{"formula": "Ag5 Au6 Cu1", "sg": "No. 71", "case": "(001) facet, 12.1 Å film", "xc": "DFT-HSE06", "theoretical electronic band gap [eV]": 0.00}
{"formula": "Hf1 Pt3 S8", "sg": "No. 12", "case": "sheet, 2 layers", "xc": "r2SCAN+D3(BJ)", "remark": "doubtful", "directionally averaged hole effective mass (harmonic mean) [m_0]": 1.435}
{"formula": "Mg1 Zr3", "sg": "No. 123", "case": "neutral zirconium monovacancy (VZr) (next to 12 Zr), 36-atom cell, Mg-rich", "xc": "DFT-PBEsol", "defect formation enthalpy ΔHf [eV]": 2.54}
{"formula": "Fe1 Pt2 Ta1", "sg": "No. 123", "case": "zinc incorporated on the iron sublattice (ZnFe), 1 in 8", "xc": "DFT-r2SCAN", "density of states N(E) averaged over approximately EF ± 0.4 eV [states/eV per atom]": 0.652, "near-EF spin polarization [%]": 9.11, "total spin magnetic moment of the cell [Bohr magnetons]": 8.938, "largest local magnetic moment (spin contribution) [Bohr magnetons]": 2.180}
{"formula": "Cd1 Ga2 Ge1 O6", "sg": "No. 15", "case": "(001) facet, 5.2 Å film", "xc": "DFT-HSE06", "theoretical electronic band gap [eV]": 3.31}
{"formula": "Ti5Si", "sg": "Cmmm", "case": "(100) surface, 5.9 Å film", "xc": "DFT-PBEsol", "density of states N(E) averaged over approximately EF ± 0.2 eV [states/eV per atom]": 1.427}
{"formula": "RhBr3", "sg": "C2/m", "case": "sheet, 4 layers", "xc": "TASK", "ionization potential (IP) [eV]": 6.26}
{"formula": "B1 Ir1 N1 Sr1", "sg": "No. 129", "case": "(100) facet, 5.6 Å film", "xc": "DFT-r2SCAN", "E_vac − EF [eV]": 3.55}
{"formula": "B1 Cu1 S2", "sg": "No. 122", "case": "zinc incorporated on the copper sublattice (ZnCu), 1 in 10", "xc": "DFT-HSE06", "theoretical largest gap near EF [eV]": 2.611, "theoretical energy gap between occupied and unoccupied states [eV]": 0.000, "measured": "undoped B1 Cu1 S2 (I-42d): band gap 3.61 eV (powder, UV-Vis diffuse reflectance)"}
{"formula": "CoSi (cobalt monosilicide)", "sg": "No. 14", "xc": "DFT-PBEsol", "density of states N(E) averaged over approximately EF ± 0.2 eV [states/eV per atom]": 0.164}
{"formula": "Mo1 S1 Se1", "sg": "No. 160", "xc": "HSE06+D3", "theoretical minimum direct band gap [eV]": 2.161, "directionally averaged hole effective mass (harmonic mean) [m_0]": 0.865}
{"formula": "Ga1 In3 Zn4 Zr8", "sg": "No. 71", "xc": "DFT-PBEsol", "theoretical electronic band gap [eV]": 0.00}
{"formula": "P1 Pt5 Tl1", "sg": "No. 123", "case": "neutral thallium antisite on the phosphorus site (TlP), 28-atom cell", "xc": "optPBE-vdW", "density of states N(E) averaged over approximately EF ± 0.4 eV [states/eV per atom]": 0.364}
{"formula": "Ti8Ta2C5", "sg": "P-1", "xc": "DFT-r2SCAN", "density of states N(E) averaged over approximately EF ± 0.4 eV [states/eV per atom]": 0.613}
{"formula": "Al1 Au1 Nb1", "sg": "No. 187", "case": "(11-20) facet, 6.6 Å film", "xc": "r2SCAN+D3(BJ)+SOC", "remark": "doubtful: it includes the strain energy of another functional's geometry", "specific surface energy [J/m2]": 2.20}
{"formula": "C1 Ga4 N3 Zr8", "sg": "No. 164", "case": "neutral nitrogen monovacancy (VN) (site 1 of 2), 48-atom cell, from the pure elements", "xc": "DFT-HSE06", "remark": "doubtful: it includes the strain energy of another functional's geometry", "defect formation enthalpy ΔHf [eV]": 4.50}
{"formula": "La2PbSnO6", "sg": "R3", "xc": "DFT-PBEsol", "mean atomic volume [Å^3/atom]": 16.0}
{"formula": "CrAl7", "sg": "Fm-3m", "case": "neutral Al vacancy (next to 10 Al and 2 Cr), 32-atom cell", "xc": "revTPSS", "density of states N(E) averaged over approximately EF ± 0.4 eV [states/eV per atom]": 0.462, "near-EF spin polarization [%]": 8.98, "largest local magnetic moment (spin contribution) [Bohr magnetons]": 2.997}
{"formula": "C1 Fe2 P1 Sc1", "sg": "No. 63", "xc": "DFT-HSE06", "density of states N(E) averaged over approximately EF ± 0.4 eV [states/eV per atom]": 0.311}
{"formula": "F4 Mg1 Mn1", "sg": "No. 15", "case": "(010) facet, 10.8 Å film", "xc": "DFT-HSE06", "magnetic moment per atom [μ_B/atom]": 0.83}
{"formula": "c-boron nitride", "case": "gallium incorporated on the boron sublattice (GaB), 1 in 27", "xc": "DFT-r2SCAN", "unit cell dimension a [angstrom]": 3.651, "average distance from the dopant site to its 4 nearest neighbors [angstrom]": 1.786, "relative change in volume per atom [%]": 3.172}
{"formula": "Ir4Rh5", "sg": "I4/mmm", "case": "(110) surface, 11.4 Å film", "xc": "DFT-HSE06", "remark": "doubtful: it includes the strain energy of another functional's geometry", "specific surface energy [J/m2]": 3.24}
{"formula": "In2 Se1 Te1", "sg": "No. 8", "case": "sheet, 2 layers", "xc": "HSE06+D3", "remark": "doubtful", "electron affinity [eV]": 3.83}
{"formula": "Pt2Cu4Al9", "sg": "R3", "case": "Au substituting for Pt (site 2 of 2), 1 in 4", "xc": "DFT-r2SCAN", "unit cell dimension a [angstrom]": 7.225, "lattice parameter c [angstrom]": 15.14, "average distance from the dopant site to its 11 nearest neighbors [angstrom]": 2.703, "relative change in volume per atom [%]": 0.636}
{"formula": "Al9 Ga13 In2 N15 P9", "sg": "No. 157", "case": "far pair", "xc": "DFT-PBEsol", "remark": "doubtful: the cells may differ in a second way, such as a distortion that only some of them made, so their differences needn't come from the stated change", "pairwise interaction energy ΔE_int (positive = repulsive) [eV]": -1.065}
{"formula": "Br1 Dy1 S1", "sg": "No. 59", "case": "sheet, 1 layer", "xc": "rVV10", "cleavage energy Ecl [J/m2]": 0.28}
{"formula": "La2PtPd5", "sg": "Pbam", "case": "neutral La-on-Pd antisite (site 3 of 3), 32-atom cell, from the pure elements", "xc": "DFT-PBEsol", "defect formation enthalpy ΔHf [eV]": 1.02}
{"formula": "Cu5Al4", "sg": "I4/mmm", "case": "Pd substituting for Cu (next to 4 Al and 8 Cu), 1 in 15", "xc": "SevenNet-l3i5 (machine-learned potential)", "substitution energy E_sub [eV]": -0.90}
{"formula": "Hf2SeSTe2", "sg": "C2/m", "xc": "HSE06+D3(BJ)", "remark": "doubtful: it includes the strain energy of another functional's geometry", "formation enthalpy [eV atom⁻¹]": -1.30}
{"formula": "Al2 As1 Ga3 N1 P3", "sg": "No. 20", "xc": "DFT-r2SCAN", "remark": "doubtful", "directionally averaged hole effective mass (harmonic mean) [m_0]": 0.879}
{"formula": "In3 N8 Sc3 Y2", "sg": "No. 12", "case": "lead incorporated on the yttrium sublattice (PbY), 1 in 4", "xc": "DFT-PBEsol", "substitution energy E_sub [eV]": 6.39}
{"formula": "Mg2 Sn5", "sg": "No. 127", "case": "(101) facet, 7.7 Å film", "xc": "EV93", "E_vac − EF [eV]": 3.49}